Calculations on TiNbS3Se (P3m1, #156) with r2SCAN+rVV10 (remark: doubtful: it includes the strain energy of another functional's geometry) yield a ΔE_f of -1.25 eV atom⁻¹.
Calculations on CSi7 (Amm2) with PET-OMat-S (machine-learned potential) yield a volume per atom of 17.6 Å³/atom.
Calculations on Fe2CoPd (P4/mmm) (on the lattice of Fe2CoNi) with PBEsol yield a mean density of states in a window of roughly ±0.2 eV centred on E_F of 1.042 states/eV per atom, a mean Fermi velocity ⟨v_F⟩ of 2.792 10⁵ m/s, a spin polarization around the Fermi energy of -71.79 % and a largest local magnetic moment (spin contribution) of 2.666 Bohr magnetons.
With revPBE+D3(BJ), we obtain for CuPt-ordered In0.5Ga0.5As a volume per atom of 26.0 Å³/atom.
With LAK, we obtain for ordered Hf0.5Zr0.5O2 (P-4m2, #115) (+3% (100) biaxial strain) a volume per atom of 11.9 Å³/atom.
Calculations on Ca4Cu2PbBi (R-3m, #166) with PBE (remark: doubtful) yield a mean density of states in a window of roughly ±0.2 eV centred on E_F of 0.284 states/eV per atom.
With HSE06+D3(BJ), we obtain for Sc4YAlN6 (C2/m) a calculated bandgap of 1.24 eV.
With PET-OMAD-S (machine-learned potential), we obtain for AlH3 (aluminium hydride) (R-3c, #167) (-2.25% (10-10) biaxial strain) a volume per atom of 7.7 Å³/atom. When unstrained AlH3 (Pnnm) is measured, the volume is 9.52 Å³/atom (293 K, diffraction).
With PBE+D3(BJ), we obtain for CsPbI3 (Pm-3m) (at 2 GPa) an electron effective mass m* of 0.12 m_e.
Calculations on Cu6FeGeS8 (F-43m, #216) (at a pressure of 10 GPa) with PET-OMat-S (machine-learned potential) yield a volume per atom of 16.1 Å³/atom.
With LDA, we obtain for H4GaNF4 (I4/mcm, #140) a calculated bandgap of 5.53 eV.
Calculations on LiBiO3 (lithium bismuthate) (R3c, #161) with LAK yield an electron effective mass m* of 0.48 m_e.
Calculations on PbGeCS (P3m1) (-1% biaxial strain in the (0001) plane) with PBE+D3(BJ) (remark: doubtful) yield a mean density of states in a window of roughly ±0.2 eV centred on E_F of 0.102 states/eV per atom.
Calculations on Rb2K4Ni2O5 (P4_2/mnm, #136) with r²SCAN yield a largest local magnetic moment (spin contribution) of 1.370 Bohr magnetons.
Calculations on Hf2Si4CGe5 (P3m1, #156) with PET-OMat-S (machine-learned potential) yield a ΔE_f of 0.31 eV atom⁻¹.
Calculations on ordered RuGe0.25Si0.75 (R3, #146) (uniaxially strained by +2.4% along [0001]) with r²SCAN yield a volume per atom of 13.5 Å³/atom.
Calculations on wurtzite aluminium nitride (P6_3mc, #186) (ε = +2.4% along [0001], all other strain components zero) with PBEsol yield a nearest-neighbor distance averaged over all atoms of 1.903 Å, a shortest Al–neighbor distance in the first coordination shell of 1.903 Å and a maximum distance from Al to its first-shell neighbors of 1.928 Å.
With PBEsol, we obtain for TaWMo2N4 (P3m1, #156) (ε = +1% along [0001], all other strain components zero) a mean density of states in a window of roughly ±0.4 eV centred on E_F of 0.417 states/eV per atom, an energy relative to the unstrained structure of 2.524 meV atom⁻¹ and a uniaxial stress σ (positive in tension) of 8.228 GPa.
Calculations on Au2ZnSnS4 (I-4, #82) with SevenNet-0 (machine-learned potential) yield a frequency of the lowest Γ-point optical mode (negative values denote imaginary frequencies) of -48.06 cm-1.
With PBE, we obtain for ZrSnS4 (Imma, #74) a volume per atom of 24.5 Å³/atom.
Calculations on PbZnSe2 (P3m1, #156) with PBEsol yield a hole effective mass m_h* harmonically averaged over directions of 0.438 m_e.
Calculations on CoPd3GeSi3 (Pm, #6) with LDA yield a mean density of states in a window of roughly ±0.2 eV centred on E_F of 0.279 states/eV per atom.
With LDA, we obtain for SrFe2ZrO6 (P4/mmm, #123) (at a pressure of 3 GPa) a lattice constant a of 3.643 Å, a c-axis length of 7.339 Å, a ρ_calc of 6.590 g cm⁻³, a nearest-neighbor distance averaged over all atoms of 1.967 Å, a shortest O–neighbor distance in the first coordination shell of 1.824 Å and a maximum distance from O to its first-shell neighbors of 1.847 Å.
Calculations on Pb2TiSnO6 (I4mm, #107) (+0.5% (001) biaxial strain) with revPBE yield an electron effective mass m* of 0.83 m_e.